| formula | space group | system | lab value | theory | remark | V/N [Å³/atom] |
|---|---|---|---|---|---|---|
| Cu1 Ga1 Lu1 | P6₃/mmc, hexagonal | - | - | HSE06 | - | 18 |
| IrPdO4 | Cmmm | +2.25% biaxial strain in the (001) plane | - | HSE06 | - | 11 |
| Cd3 Se1 Te5 Zn3 | P3m1, trigonal | - | - | r2SCAN0 | - | 31 |
| Ag1 Pd1 Sn2 | P4/mmm, tetragonal | - | - | r2SCAN | - | 20 |
| Nb1 Si2 Zr2 | P4/mbm, tetragonal | - | - | r2SCAN | - | 18 |
| LaFe2C2 | I4/mmm | +4.5% biaxial strain in the (001) plane | - | MS1 | - | 13 |
| wurtzite cadmium(II) sulfide | - | - | volume 25.12 Å³/atom (diffraction) | HISS | - | 25 |
| Ag1 I6 Sr1 | P1̄, triclinic | - | - | LDA | doubtful: it relaxed to a cell whose proportions differ from the given one's by over 8% | 37 |